Simulation summary

TaMoSi$_2$C$_4$ (P3m1), 10% unlike-species pairs, P3m1 ordering | OFR2 (remark: doubtful: it includes the strain energy of another functional's geometry) | ΔE$_f$ 0.06 eV per atom
C$_2$N$_2$Se$_3$ (Pnma), pressurized to 3 GPa | r2SCAN+D3(BJ) | volume per atom 18.2 A^3/atom; vs measured: C2N2Se3 (Pnma) at ambient pressure: volume = 21.32 Å³/atom (125 K, diffraction)
alpha-Ti (P6$_3$/mmc) | DFT-LDA | volume per atom 16.2 A^3/atom; vs measured: volume = 17.66 Å³/atom (diffraction)
HfTiS2Se2 (Cm) | r2SCAN+rVV10 (remark: without LO-TO splitting) | top zone-centre optical mode 330 cm⁻¹
Nb$_3$MoCo$_3$Al intermetallic (P-6m2) | r2SCAN meta-GGA | density of electronic states g(E) within roughly 0.2 eV on either side of the Fermi level 0.800 states/eV per atom
CdSiN$_2$ (R-3m) | MACE-MPA-0 (machine-learned potential) (remark: doubtful: the cell is unstable against strain in DFT) | stiffness matrix element C11 98.25 GPa | stiffness matrix element C12 51.56 GPa | stiffness matrix element C13 63.78 GPa | stiffness matrix element C33 238.6 GPa | stiffness matrix element C44 -1.14 GPa
Na$_2$Ta$_2$Se$_3$S (P3m1), biaxially strained by +2% in the (0001) plane | r2SCAN meta-GGA | volume per atom 20.1 A^3/atom
InSc$_2$CSn (P4/mmm) | PET-OMAD-S (machine-learned potential) | stiffness matrix element C44 41.20 GPa | Poisson's ratio (Voigt–Reuss–Hill average) 0.253 | longitudinal wave velocity of the polycrystalline aggregate 5.189 km s⁻¹ | speed of sound (shear waves, polycrystal) 2.986 km s⁻¹ | elastic Debye temperature θ$_D$ 373.4 K